DFT results

Be2CdSe3 in Cc, #9
functional: r²SCAN
hole mass (harmonic mean over directions): 0.458 m_e

H3GaNF3 in Aem2, #39
functional: PET-OMat-S+D3(BJ) (machine-learned potential)
volume: 9.2 Å³/atom
experiment: volume 9.14 Å³/atom (diffraction)

SrAg2GeS2Se2 in P1, #1, P1 order with 56% unlike pairs
functional: HSE06
energy relative to the C2 order: 0.007 meV/atom

NbNi4Co in F-43m, #216
functional: r²SCAN
magnetic moment: 0.36 μB/atom

IrRhNi4Al6 in I4mm, #107
functional: PET-OMat-S (machine-learned potential)
elastic constant C44: 116.8 GPa
Poisson's ratio (Hill average): 0.344
longitudinal speed of sound in a polycrystal: 5.775 km/s
transverse speed of sound in a polycrystal: 2.816 km/s
elastic Debye temperature: 404.0 K

MnPt3 in P4/mmm, +2.4% biaxial strain in the (001) plane, other dimensions held
functional: PBEsol
remark: doubtful
energy relative to the unstrained cell: 25.55 meV/atom

ZrGeO4 (zirconium orthogermanate) in Cmmm, #65
functional: PBEsol
hole mass (harmonic mean over directions): 1.691 m_e

Mn2CrTiS6 in R3
functional: r²SCAN
remark: not the ground state
density: 3.706 g/cm³
mean distance to the nearest neighbour: 2.416 Å
lattice constant a: 6.128 Å
lattice constant c: 16.62 Å
mean distance from the Ti site to its 6 nearest neighbours: 2.448 Å